1. In2Al5As5Sb2 (Cm), Ga substituting for In (site 2 of 2), 1 in 6: rev-vdW-DF2 calculated width of the largest electronic gap close to EF 0.336 eV, calculated energy separation between the highest filled and lowest empty states 0.336 eV
2. YMoN₃ (Cmcm): DFT-r2SCAN calculated width of the largest electronic gap close to EF 0.937 eV, calculated energy separation between the highest filled and lowest empty states 0.937 eV
3. Be₂Sn₂PAs₃ (C2), Pb_Sn, Pb doping level: 25%: optB86b-vdW calculated width of the largest electronic gap close to EF 0.228 eV, calculated energy separation between the highest filled and lowest empty states 0.228 eV
4. KLa₂TaO₆ (R3): DFT-HSE06 calculated width of the largest electronic gap close to EF 5.159 eV, calculated energy separation between the highest filled and lowest empty states 5.159 eV
5. Ga₂Te₅ (digallium pentatelluride) (I4/m): rev-vdW-DF2 calculated width of the largest electronic gap close to EF 0.961 eV, calculated energy separation between the highest filled and lowest empty states 0.961 eV [lab value: Ga2Te5 (I4/m): smallest direct gap 1.36 eV (film, optical absorption corrected for scattering)]
6. CsClF₂ (C2/m): DFT-HSE06 calculated width of the largest electronic gap close to EF 5.574 eV, calculated energy separation between the highest filled and lowest empty states 5.574 eV
7. InGaZnO₄ (IGZO) (R3m), Au_In, substitution level 1/4: r²SCAN+rVV10 calculated width of the largest electronic gap close to EF 0.697 eV, calculated energy separation between the highest filled and lowest empty states 0.697 eV [lab value: undoped InGaZnO4 (R-3m): band gap 3.5 eV (single crystal)]
8. Ge7S3SeTe3 (P1): DFT-HSE06 calculated width of the largest electronic gap close to EF 0.303 eV, calculated energy separation between the highest filled and lowest empty states 0.303 eV
9. Sn4Ge2STe5 (P3m1): DFT (LDA) calculated width of the largest electronic gap close to EF 0.266 eV, calculated energy separation between the highest filled and lowest empty states 0.266 eV
10. MgCN₂ (magnesium cyanamide) (R3̄m), Se_N, substitution level 1/32: DFT-HSE06 calculated width of the largest electronic gap close to EF 3.192 eV, net spin magnetisation per cell 1 μB, maximum spin magnetic moment on a single atom 0.306 μB
11. AlICl₆ (P2₁), Br_I, substitution level 1/6: DFT-r2SCAN calculated width of the largest electronic gap close to EF 1.823 eV, calculated energy separation between the highest filled and lowest empty states 1.823 eV
12. LiTlSSe (C2), P substituting for S, 1 in 10: r²SCAN+rVV10 calculated width of the largest electronic gap close to EF 0.703 eV, calculated energy separation between the highest filled and lowest empty states 0.703 eV
13. CdI₂ (cadmium iodide), Te_I in a sheet, substitution level 1/24: HISS calculated width of the largest electronic gap close to EF 2.519 eV, calculated energy separation between the highest filled and lowest empty states 0.865 eV, net spin magnetisation per cell 1 μB, maximum spin magnetic moment on a single atom 0.470 μB
14. KFeO₂ (potassium ferrite) (I4̄2d), Ag_K, substitution level 1/8: DFT-HSE06 calculated width of the largest electronic gap close to EF 3.691 eV, calculated energy separation between the highest filled and lowest empty states 3.691 eV, net spin magnetisation per cell 0.000 μB, maximum spin magnetic moment on a single atom 3.869 μB
15. Ga₄Al₂PAs₅ (R3), neutral Va_Al (site 2 of 2), simulation box of 48 atoms: r²SCAN+rVV10 (remark: doubtful: the moment doesn't fit the electron count, so bands are partly filled on this k-mesh) calculated width of the largest electronic gap close to EF 0.899 eV, calculated energy separation between the highest filled and lowest empty states 0.000 eV
16. RaCa₂Sb₂ (P3̄m1), S_Sb, substitution level 1/12: DFT-HSE06 calculated width of the largest electronic gap close to EF 1.815 eV, calculated energy separation between the highest filled and lowest empty states 0.000 eV
17. KMnF3 (I4/mcm), Cr substituting for Mn, 1 in 8: DFT-HSE06 (remark: doubtful) calculated width of the largest electronic gap close to EF 3.408 eV
18. AgAlSe₂ (silver aluminum selenide) (P4̄m2), Ge_Al, substitution level 1/8: DFT-HSE06 calculated width of the largest electronic gap close to EF 1.134 eV, calculated energy separation between the highest filled and lowest empty states 0.000 eV [lab value: undoped AgAlSe2 (I-42d): band gap 2.55 eV]
19. Na3Mn2SbO6 (C2/m), Pb substituting for Mn, 1 in 6: DFT-r2SCAN calculated width of the largest electronic gap close to EF 1.665 eV, calculated energy separation between the highest filled and lowest empty states 1.665 eV
20. cubic barium zirconate (Pm3̄m), Cr_Zr, Cr doping level: 25%: DFT-HSE06 calculated width of the largest electronic gap close to EF 2.858 eV, calculated energy separation between the highest filled and lowest empty states 0.450 eV, net spin magnetisation per cell 2 μB, maximum spin magnetic moment on a single atom 2.181 μB [lab value: undoped BaZrO3 (cubic perovskite, Pm-3m): band gap 5.3 eV]
21. Ni₂V₂O₇ (nickel pyrovanadate) (C2/m), Cl_O (2-fold site), substitution level 1/21: r²SCAN+rVV10 calculated width of the largest electronic gap close to EF 1.232 eV, calculated energy separation between the highest filled and lowest empty states 0.000 eV
22. Nb3Sb2Te5 (I-43m), Bi substituting for Te (4-fold site), 1 in 20: DFT (LDA) calculated width of the largest electronic gap close to EF 0.707 eV, calculated energy separation between the highest filled and lowest empty states 0.000 eV
23. SrZrO3 (Pnma), P substituting for O (site 2 of 2), 4.17% P: HISS (remark: doubtful) calculated width of the largest electronic gap close to EF 2.202 eV
24. K₃H₂F (I4/mmm), neutral Va_K (next to 4 F and 2 H), simulation box of 30 atoms: BLYP calculated width of the largest electronic gap close to EF 4.208 eV, calculated energy separation between the highest filled and lowest empty states 0.000 eV